{"compound": "Ca3MgCdO5", "space_group": "Imm2", "method": "GGA-PBEsol", "mean atomic volume [Å³/atom]": 12.7}
{"compound": "MoSi", "space_group": "P213", "method": "GGA-PBEsol", "mean atomic volume [Å³/atom]": 14.2}
{"compound": "ZrTe2", "space_group": "P-3m1", "method": "PBE+D3(BJ)", "mean atomic volume [Å³/atom]": 28.1}
{"compound": "Zn2ZrTiO6", "space_group": "C2/m", "method": "GGA-PBEsol", "mean atomic volume [Å³/atom]": 12.4}
{"compound": "stibioclaudetite (SbAsO3)", "space_group": "P21/c", "method": "MACE-MPA-0+D3(BJ) (machine-learned potential)", "mean atomic volume [Å³/atom]": 16.5, "measured": "volume 16.33 Å³/atom (diffraction)"}
{"compound": "Ti4CS", "space_group": "F222", "method": "GGA-PBE", "mean atomic volume [Å³/atom]": 15.5}
{"compound": "SbAs", "space_group": "R3m", "method": "LDA", "mean atomic volume [Å³/atom]": 24.5, "measured": "SbAs (R-3m): volume 25.35 Å³/atom (diffraction)"}
{"compound": "HfZrZn", "space_group": "I4mm", "method": "MACE-MPA-0 (machine-learned potential)", "mean atomic volume [Å³/atom]": 20.0}